DFT results

L12 trinickel aluminide
functional: LDA
cell parameter a: 3.480 Å
lab value: a = 3.568 Å

alpha-BIBO
functional: vdW-DF2, Reuss's bound, as under hydrostatic pressure
bulk modulus B: 30 GPa
lab value: bulk modulus = 38 GPa (high-pressure powder XRD)